Crystal & Space group & Case & Method & Remark & Theoretical electronic band gap [eV] & experiment \\
\hline
Ta$_2$O$_5$ & Cmmm, No. 65 & +4.5% shear strain between [001] and [100] & DFT-HSE06 & - & 3.7 & Ta2O5 (phase not stated): band gap = 4.0 eV (n-type) \\
VCo$_3$S$_4$ & P-43m, No. 215 & on the lattice of VCo3Se4 & DFT (LDA) & - & 0.0 & - \\
Cs$_2$NiF$_5$ & P4/mmm, No. 123 & -3.6% uniaxial strain along [001] & DFT-PBEsol & doubtful: two programs disagree under PBEsol & 0.5 & - \\
Ca$_4$As$_2$HI & R-3m, No. 166 & - & DFT-HSE06 & - & 2.2 & - \\
ZrNb2CN2 & I4mm & - & rMS-RPBEl & - & 0.0 & - \\
NiO & R-3m, No. 166 & - & DFT-HSE06 & - & 4.5 & band gap = 4.0 eV (powder, O K-edge x-ray emission and absorption) \\
Zr$_5$Si & Cmmm, No. 65 & - & r²SCAN+SOC & - & 0.0 & - \\
Ba$_3$In$_2$O$_6$ & I4/mmm, No. 139 & +2% uniaxial strain along [110], other dimensions held & DFT-r2SCAN & - & 1.3 & unstrained Ba3In2O6 (tetragonal, I4/mmm): band gap = 2.8 eV (powder) \\
Na$_2$AsPS$_4$ & P1, No. 1 & +2% uniaxial strain along [001] & r²SCAN0 & - & 3.2 & - \\
TaW2N3 & Cm & - & HISS+SOC & - & 0.0 & - \\
AlB$_2$P$_3$ & P3m1, No. 156 & - & HISS & - & 1.1 & - \\
Mg$_3$Au$_2$Ag$_3$ & P-62m, No. 189 & - & OFR2 & - & 0.0 & - \\
ZrTe$_2$S$_6$ & C2/m, No. 12 & - & r²SCAN0 & - & 2.1 & - \\
Na$_4$Be$_4$AsP$_3$ & Imm2, No. 44 & - & DFT-r2SCAN & - & 1.6 & - \\
NbPt$_2$Ni & I-4m2, No. 119 & - & DFT-HSE06 & - & 0.0 & - \\
HfPb$_2$SiO$_8$ & I-4m2, No. 119 & on the lattice of HfSn2SiO8 & DFT-HSE06 & - & 3.2 & - \\
Al$_4$PAs$_3$ & Pmm2, No. 25 & -1.5% uniaxial strain along [001] & evGW@r²SCAN & - & 2.2 & - \\
CoCuAl & I4mm, No. 107 & - & DFT-HSE06 & - & 0.0 & - \\
AuCuInGaTe$_4$ & I-4, No. 82 & - & HISS+SOC & - & 0.9 & - \\
Cu$_2$HfSTe$_2$ & C2/m, No. 12 & - & DFT-r2SCAN & - & 0.6 & - \\
Ga$_2$AlPSb$_2$ & I-4m2, No. 119 & - & DFT-r2SCAN & - & 0.0 & - \\
NbCoMo$_4$ & Cmm2, No. 35 & - & DFT-HSE06 & - & 0.0 & - \\
Ti$_6$O & Cmmm, No. 65 & - & DFT-HSE06 & - & 0.0 & - \\
LiBeP & P-6m2, No. 187 & - & DFT-HSE06 & - & 0.0 & - \\
MgCd$_2$Be$_2$Te$_5$ & I-4m2, No. 119 & +2.25% shear strain between [001] and [110] & r²SCAN0 & - & 3.4 & - \\
Mg$_6$Al$_2$N & Fm-3m, No. 225 & - & DFT-HSE06 & - & 0.0 & - \\
Y$_6$TeO$_{12}$ & R-3, No. 148 & - & GW (G0W0 from r²SCAN) & - & 5.3 & - \\
Be2SbN3 & Cmc21 & at 10 GPa & DD-RSH-CAM & - & 3.9 & - \\
In$_2$O$_3$ & P6$_3$/mmc, No. 194 & - & DFT-r2SCAN & - & 1.3 & In2O3 (Ia-3): optical gap = 3.7 eV (roughly, the onset of strong absorption, above a weak onset, at an unstated temperature) \\
Pt2CuGa & Fm-3m & - & HSEsol & - & 0.0 & - \\
BeHg3S4 & I-42m & - & WC & - & 0.4 & - \\
B$_8$P$_3$As$_4$Sb & Pm, No. 6 & - & DFT-HSE06 & - & 1.4 & - \\